Crystal & Symmetry & Case & Functional & Calculated band gap E_g [eV] & measured \\
\hline
α-AgF2 & Pbca & sheet, 4 layers & rev-vdW-DF2 & 0.0 & bulk AgF2 (alpha-AgF2, Pbca): band gap 2.2 eV (ceramic, spectroscopic ellipsometry) \\
ZnCdV2O7 & #5 & - & HSEsol & 3.8 & - \\
face-centered cubic Mg & - & (001) slab, 20.3 Å film & DFT-PBE & 0.0 & bulk Mg (hex, P63/mmc): band gap 0 eV (a metal, no gap) \\
wurtzite AlN & - & (10-10) slab, 5.4 Å film & DFT-PBE & 2.5 & bulk AlN (wurtzite, P63mc): band gap 6.2 eV (300 K, direct) \\
WSSe & #160 & ultrathin sheet, 2 layers & PBE0@PBE & 2.2 & WSSe (R3m): optical gap 1.77 eV (film, 1 layer, 295 K, micro-photoluminescence peak) \\
LiCuGa2S4 & Fmm2 & - & PBE+D3(BJ) & 1.2 & - \\
AlInGa6P2As6 & Cm & - & PBE+D3 & 0.4 & - \\
NiSi & - & thin (001)-oriented layer, about 9 Å thick, with Ru for the outermost Ni & DFT-PBEsol & 0.0 & - \\
BN & P-6m2 & sheet, 2 layers & HSE06@PBE & 5.7 & BN (P-6m2): optical gap 5.83 eV (film, 1 layer, UV-vis absorption) \\
theta-Al2O3 & - & - & PBE0@PBE & 7.0 & band gap 7.4 eV (θ) \\
SnGeBi4Te8 & #2 & ultrathin sheet, 1 layer & HSE06@PBE & 1.1 & - \\
Ca2HfZrS6 & #26 & - & DFT-PBEsol & 0.4 & - \\
ZrSnSe4 & #82 & - & DFT-PBE & 0.9 & - \\
Cs6O2ICl & P-6m2 & - & HSE06@PBE & 3.0 & - \\
NiAs-type CrTe & #194 & (11-20) slab, 6.0 Å film & DFT-PBE & 0.0 & bulk CrTe (B8_1 (NiAs type), P63/mmc): band gap 0 eV (metallic, no gap) \\
LiC & Immm & - & DFT (r2SCAN) & 3.7 & - \\
BAlAsBi & R3m & (11-20) surface, 3.9 Å film & MS2 & 1.4 & - \\
TaNbO5 & #11 & (010) slab, 9.6 Å film & HSE06@PBE & 4.1 & - \\
TaMoN2 & #44 & (100) slab, 5.8 Å film & DFT-PBEsol & 0.0 & - \\
In2AlGaPAs3 & #25 & - & hybrid DFT (HSE06) & 1.4 & - \\
MoSSe & #156 & ultrathin sheet, 2 layers & rVV10 & 1.2 & MoSSe (P3m1): optical gap 1.78 eV (film, 1 layer, 0 K, photoluminescence of the neutral exciton) \\
ordered AlP0.2As0.8 & #119 & (100) slab, 6.0 Å film & hybrid DFT (HSE06) & 0.9 & - \\
Ta6C5Si & - & thin (100)-oriented layer, about 10 Å thick ({110} on the underlying cubic axes), with Nb for the outermost Ta & DFT (r2SCAN) & 0.0 & - \\
LaOBiS2 & #129 & - & PBE+D3(BJ) & 0.9 & band gap 1.0 eV (tetragonal layered, CeOBiS2 type, powder, diffuse reflectance) \\
TiSnS4 & #74 & (110) slab, 12.5 Å film & hybrid DFT (HSE06) & 1.3 & - \\
Ti2Nb2Co3Ru & Fmmm & - & WC & 0.0 & - \\
AlGa5As6 & Cm & (010) surface, 6.1 Å film & HSE06@PBE & 0.9 & - \\
HfScW2V2 & #44 & - & DFT (r2SCAN) & 0.0 & - \\
Pb4SnS5 & #12 & - & DFT-PBEsol & 0.0 & Pb0.8Sn0.2S (alloy, Pnma): band gap 1.22 eV (295 K, diffuse reflectance) \\
rhombohedral perovskite GaLaO3 & - & - & HSEsol & 5.4 & GaLaO3 (Pnma): band gap 4.4 eV \\
wurtzite GaAs & #186 & - & DFT-PBE & 0.5 & GaAs (zincblende, F-43m): band gap 1.42 eV (297 K, earlier measurement quoted from literature) \\
Y2TeO6 & #148 & - & HSE06@PBE & 5.0 & - \\